Computed values

compound & symmetry & case & theory & remark & result & observed \\
\hline
anhydrite (CaSO$_{4}$) & Cmcm & -0.8% (001) biaxial strain & PBEsol & without LO-TO splitting & highest Γ-point phonon frequency 1110 1/cm & unstrained CaSO4 (Cmcm): highest zone-centre phonon 1160 cm⁻¹ (Raman) \\
palladium bismuth sulfide Pd$_{3}$Bi$_{2}$S$_{2}$ & C2/m & - & PBE & - & heat of formation -0.4 eV per atom & - \\